Simulation summary

compound & space group & case & theory & remark & result & experiment \\
\hline
ScNbMnFe & P4₂/mmc & - & DFT-PBEsol & - & lattice parameter a 4.313 angstrom; lattice parameter c 6.067 angstrom; ρ 7.317 g cm⁻³; mean nearest-neighbor separation 2.636 angstrom; shortest bond length from Mn to its first coordination sphere 2.636 angstrom; first-shell Mn bond distance (max.) 2.636 angstrom & - \\
ordered Ge₀.₈₇₅Si₀.₁₂₅ & P4̄m2 & - & DFT-r2SCAN & - & lattice parameter a 3.992 angstrom; lattice parameter c 11.24 angstrom; ρ 4.971 g cm⁻³; mean nearest-neighbor separation 2.436 angstrom; shortest bond length from Si to its first coordination sphere 2.415 angstrom; first-shell Si bond distance (max.) 2.415 angstrom & - \\
Mo₄AuGeC₂ & P6̄m2 & - & DFT-r2SCAN & - & lattice parameter a 3.130 angstrom; lattice parameter c 12.85 angstrom; ρ 10.32 g cm⁻³; mean nearest-neighbor separation 2.275 angstrom; shortest bond length from Au to its first coordination sphere 2.904 angstrom; first-shell Au bond distance (max.) 3.130 angstrom & - \\
TaNbI₆Br₂ & C2 & - & HSE06+D3 & - & lattice parameter a 13.41 angstrom; b-axis lattice constant 7.522 angstrom; lattice parameter c 9.448 angstrom; ρ 5.506 g cm⁻³; mean nearest-neighbor separation 2.671 angstrom; β angle of the conventional unit cell 130.9 degrees & - \\
TiTa₂Mo & Fm3̄m & - & DFT-r2SCAN & - & lattice parameter a 6.484 angstrom; ρ 12.32 g cm⁻³; mean nearest-neighbor separation 2.808 angstrom & - \\
C13H6S12 & P-1 & at 0.5 GPa & HSE06+D3 & - & lattice parameter a 6.431 angstrom; b-axis lattice constant 9.052 angstrom; lattice parameter c 17.34 angstrom; ρ 1.940 g cm⁻³; mean nearest-neighbor separation 1.421 angstrom; shortest bond length from S to its first coordination sphere 1.727 angstrom & - \\
C₈H₆S₂ & P2₁/c & - & r²SCAN+D3(BJ) & doubtful: two programs disagree under rVV10 & lattice parameter a 8.310 angstrom; lattice parameter c 8.010 angstrom & a = 7.734, b = 5.729, c = 8.933 Å (single crystal, 133 K, single-crystal X-ray diffraction, on the paper's own axes) \\
HfTiGe₂O₈ & Imm2 & biaxially strained by +0.75% in the (001) plane & DFT-HSE06 & - & lattice parameter a 6.431 angstrom; b-axis lattice constant 6.534 angstrom; lattice parameter c 5.971 angstrom; ρ 6.614 g cm⁻³; mean nearest-neighbor separation 1.902 angstrom; shortest bond length from Ge to its first coordination sphere 1.859 angstrom & - \\
Mo₂VReS₈ & Imm2 & - & rVV10 & - & lattice parameter a 3.187 angstrom; b-axis lattice constant 24.75 angstrom; lattice parameter c 5.529 angstrom; ρ 5.221 g cm⁻³; mean nearest-neighbor separation 2.406 angstrom & - \\
alpha-bismuth(III) oxide & - & - & DFT-r2SCAN & - & lattice parameter a 5.881 angstrom; b-axis lattice constant 8.180 angstrom; lattice parameter c 7.498 angstrom; ρ 9.306 g cm⁻³; mean nearest-neighbor separation 2.160 angstrom; β angle of the conventional unit cell 112.8 degrees & a = 5.849, b = 8.166, c = 7.51 Å (monoclinic alpha, P21/c setting, on the paper's own axes), density 9.371 g/cm³ (α (bismite), X-ray) \\
WMoIrCu & Pmm2 & P = 20 GPa & DFT-r2SCAN & - & lattice parameter a 2.675 angstrom; b-axis lattice constant 4.294 angstrom; lattice parameter c 4.705 angstrom; ρ 16.45 g cm⁻³; mean nearest-neighbor separation 2.638 angstrom; shortest bond length from Ir to its first coordination sphere 2.626 angstrom & - \\
C₁₀H₁₀Cl₂HgN₆O₂ & P1̄ & - & HSE06+D3 & - & lattice parameter a 3.857 angstrom; b-axis lattice constant 6.323 angstrom; lattice parameter c 14.76 angstrom; ρ 2.451 g cm⁻³; mean nearest-neighbor separation 1.265 angstrom & a = 3.845, b = 6.417, c = 14.854 Å (single crystal, 298 K, single-crystal X-ray diffraction, on the paper's own axes) \\
YAP (yttrium orthoaluminate) & - & biaxially strained by -0.5% in the (001) plane & DFT-HSE06 & - & lattice parameter a 5.302 angstrom; b-axis lattice constant 7.323 angstrom; lattice parameter c 5.185 angstrom; ρ 5.407 g cm⁻³; mean nearest-neighbor separation 1.966 angstrom; shortest bond length from Al to its first coordination sphere 1.888 angstrom & YAlO3 (Pnma): a = 5.33, b = 7.37, c = 5.18 Å (on the paper's own axes); unstrained YAlO3 (orthorhombic perovskite, Pnma): density 5.35 g/cm³ \\
ScZr2Rh4Zn & R-3m & - & DFT-r2SCAN & - & lattice parameter a 4.514 angstrom; lattice parameter c 22.19 angstrom; ρ 8.965 g cm⁻³; mean nearest-neighbor separation 2.728 angstrom & - \\
GaAl₃BAs₅ & R3m & ordered R3m structure with 29% unlike-atom pairs & DFT-HSE06 & - & lattice parameter a 3.894 angstrom; lattice parameter c 48.10 angstrom; ρ 4.228 g cm⁻³; mean nearest-neighbor separation 2.338 angstrom & - \\
La4Bi3Te & P2/c & +1% biaxial strain in the (100) plane & DFT-r2SCAN & - & lattice parameter a 8.041 angstrom; b-axis lattice constant 9.460 angstrom; lattice parameter c 8.191 angstrom; ρ 7.426 g cm⁻³; mean nearest-neighbor separation 3.305 angstrom; shortest bond length from Bi to its first coordination sphere 3.293 angstrom & - \\
Ge₂PtSe₂Te₂ & C2/m & - & rev-vdW-DF2 & - & lattice parameter a 11.54 angstrom; b-axis lattice constant 3.874 angstrom; lattice parameter c 8.863 angstrom; ρ 7.101 g cm⁻³; mean nearest-neighbor separation 2.553 angstrom; β angle of the conventional unit cell 117.2 degrees & - \\
C14H8S6 & P21/c & at 4 GPa & r²SCAN+D3(BJ) & - & lattice parameter a 7.174 angstrom; b-axis lattice constant 5.641 angstrom; lattice parameter c 30.32 angstrom; ρ 2.022 g cm⁻³; mean nearest-neighbor separation 1.275 angstrom; shortest bond length from C to its first coordination sphere 1.072 angstrom & C14H8S6 (P21/c): a = 7.829 Å (single crystal, 298.1 K, single-crystal X-ray diffraction, on the paper's own axes) \\
Fe2Sb3 & R-3c & - & DFT-PBEsol & - & lattice parameter a 6.366 angstrom; lattice parameter c 16.03 angstrom; ρ 8.448 g cm⁻³; mean nearest-neighbor separation 2.500 angstrom & - \\
tetragonal copper cadmium germanium selenide & - & ε_[110] = +2.4%, uniaxial & DFT-r2SCAN & - & lattice parameter a 5.849 angstrom; lattice parameter c 10.90 angstrom; ρ 5.595 g cm⁻³; mean nearest-neighbor separation 2.443 angstrom; shortest bond length from Cu to its first coordination sphere 2.413 angstrom; first-shell Cu bond distance (max.) 2.425 angstrom & unstrained Cu2CdGeSe4 (stannite, I-42m): density 5.707 g/cm³ (300 K, X-ray); unstrained Cu2CdGeSe4 (tetragonal stannite, I-42m): a = 5.748, c = 11.053 Å (diffraction) \\
A15 V₃Sn & - & biaxially strained by -1.5% in the (111) plane & DFT-r2SCAN & - & lattice parameter a 4.927 angstrom; ρ 7.546 g cm⁻³; mean nearest-neighbor separation 2.538 angstrom; shortest bond length from V to its first coordination sphere 2.466 angstrom; first-shell V bond distance (max.) 3.113 angstrom; lattice strain perpendicular to the (111) planes 2.471 % & unstrained V3Sn (A15, Pm-3n): a = 4.984 Å \\
Rb2Cu2TiS4 & P42/mcm & +0.5% biaxial strain in the (001) plane & DFT-r2SCAN & - & lattice parameter a 5.620 angstrom; lattice parameter c 13.24 angstrom; ρ 3.766 g cm⁻³; mean nearest-neighbor separation 2.561 angstrom; shortest bond length from Ti to its first coordination sphere 2.276 angstrom; first-shell Ti bond distance (max.) 2.276 angstrom & unstrained Rb2Cu2TiS4 (P42/mcm): a = 5.605, c = 13.154 Å (153 K, X-ray diffraction) \\
MoIr₂Co & Ama2 & ε_[100] = +1%, uniaxial & DFT-r2SCAN & - & lattice parameter a 4.376 angstrom; b-axis lattice constant 9.399 angstrom; lattice parameter c 5.363 angstrom; ρ 16.24 g cm⁻³; mean nearest-neighbor separation 2.628 angstrom; shortest bond length from Mo to its first coordination sphere 2.601 angstrom & - \\
C6H6AlIO2 & P-1 & - & HSE06+D3 & - & lattice parameter a 5.278 angstrom; b-axis lattice constant 7.699 angstrom; lattice parameter c 10.24 angstrom; ρ 2.196 g cm⁻³; mean nearest-neighbor separation 1.200 angstrom & - \\
Nb5C4N & R-3m & at 5 GPa & DFT-r2SCAN & - & lattice parameter a 3.143 angstrom; lattice parameter c 38.55 angstrom; ρ 7.955 g cm⁻³; mean nearest-neighbor separation 2.210 angstrom; shortest bond length from C to its first coordination sphere 2.185 angstrom; first-shell C bond distance (max.) 2.239 angstrom & - \\
TaNbNiAl₅ & Pmm2 & - & DFT-r2SCAN & - & lattice parameter a 3.759 angstrom; b-axis lattice constant 3.797 angstrom; lattice parameter c 8.525 angstrom; ρ 6.380 g cm⁻³; mean nearest-neighbor separation 2.661 angstrom & - \\
orthorhombic lanthanum tantalate & - & - & DFT-HSE06 & - & lattice parameter a 3.941 angstrom; b-axis lattice constant 14.80 angstrom; lattice parameter c 5.630 angstrom; ρ 7.765 g cm⁻³; mean nearest-neighbor separation 2.020 angstrom; shortest bond length from O to its first coordination sphere 1.901 angstrom & a = 3.948, b = 14.688, c = 5.679 Å (diffraction, on the paper's own axes) \\
C₆H₁₄CuN₄O₁₂ & P1̄ & - & r²SCAN+D3(BJ) & - & lattice parameter a 5.245 angstrom; b-axis lattice constant 6.651 angstrom; lattice parameter c 10.16 angstrom; ρ 2.044 g cm⁻³; mean nearest-neighbor separation 1.114 angstrom & a = 5.258, b = 6.833, c = 10.314 Å (single crystal, 148 K, single-crystal X-ray diffraction, on the paper's own axes) \\
TiW & I4₁/amd & - & DFT-r2SCAN & - & lattice parameter a 4.500 angstrom; lattice parameter c 6.358 angstrom; ρ 11.95 g cm⁻³; mean nearest-neighbor separation 2.755 angstrom & - \\
molybdenum diphosphide & C2/m & - & DFT-r2SCAN & - & lattice parameter a 8.478 angstrom; b-axis lattice constant 3.170 angstrom; lattice parameter c 7.491 angstrom; ρ 5.970 g cm⁻³; mean nearest-neighbor separation 2.391 angstrom; β angle of the conventional unit cell 119.2 degrees & c = 7.472 Å (X-ray diffraction, on the paper's own axes) \\
UCu2Si2 & P4/nmm & - & DFT-PBEsol & - & lattice parameter a 3.995 angstrom; lattice parameter c 9.523 angstrom; ρ 9.205 g cm⁻³; mean nearest-neighbor separation 2.457 angstrom; shortest bond length from U to its first coordination sphere 3.028 angstrom; first-shell U bond distance (max.) 3.113 angstrom & - \\
Ag4TiTe4 & I-42m & - & DFT-r2SCAN & - & lattice parameter a 6.451 angstrom; lattice parameter c 12.71 angstrom; ρ 6.214 g cm⁻³; mean nearest-neighbor separation 2.719 angstrom & - \\